{"formula": "MgO", "sg": "Fm-3m", "case": "-2% uniaxial strain along [001]", "xc": "LDA", "volume [Å³/atom]": 9, "experiment": "unstrained MgO (Fm-3m): volume 9.44 Å³/atom (diffraction)"}
{"formula": "SiGe", "sg": "P63mc", "xc": "Tersoff (force field)", "lowest optical phonon at the zone centre (negative if imaginary) [cm⁻¹]": 86.81}